First-principles data

Task: estimate the r2SCAN+rVV10 result for Cs2SrSnI6 [P4/mmm].
Answer: mean atomic volume 49 A^3/atom

Task: estimate the r²SCAN result for AlNaCs2Sb2 [No. 72].
Answer: mean atomic volume 38 A^3/atom

Q: What does r2SCAN+rVV10 give for Th2OsCl2 [P-3m1]?
A: The mean atomic volume is 28 A^3/atom.

Q: What does r2SCAN+rVV10 give for In5Au2Ag3Se10 [No. 1]?
A: The mean atomic volume is 27 A^3/atom.

Q: What does r²SCAN give for LiMg2Ge [Fm-3m]?
A: The mean atomic volume is 19 A^3/atom.

Task: estimate the r²SCAN result for ordered Ba0.5Sr0.5HgO2 [No. 58].
Answer: mean atomic volume 22 A^3/atom

Task: estimate the r²SCAN result for WTa2N2 [No. 139].
Answer: mean atomic volume 12 A^3/atom

Task: estimate the r2SCAN+rVV10 result for Be3Ag2Te4 [No. 115].
Answer: mean atomic volume 23 A^3/atom

Q: What does r2SCAN+rVV10 give for Lu2TeO6 (lutetium tellurate) [No. 14]?
A: The mean atomic volume is 13 A^3/atom.

Q: What does r²SCAN give for NiFe3As2 [No. 99]?
A: The mean atomic volume is 13 A^3/atom.

Q: What does GGA-PBE give for Au2La [No. 74]?
A: The mean atomic volume is 24 A^3/atom.

Q: What does r2SCAN0 give for cubic elpasolite YKCs2F6?
A: The mean atomic volume is 21 A^3/atom.
As measured, it has a volume of 21.06 Å³/atom (diffraction).

Task: estimate the r2SCAN+rVV10 result for Co(ClO4)2 [R-3].
Answer: mean atomic volume 13 A^3/atom

Task: estimate the r²SCAN result for PtLaSb [No. 216].
Answer: mean atomic volume 27 A^3/atom

Task: estimate the r2SCANh result for MnMg2O3 [No. 164].
Answer: mean atomic volume 10 A^3/atom

Task: estimate the r²SCAN result for AlCo4MnSc2 [No. 166].
Answer: mean atomic volume 13 A^3/atom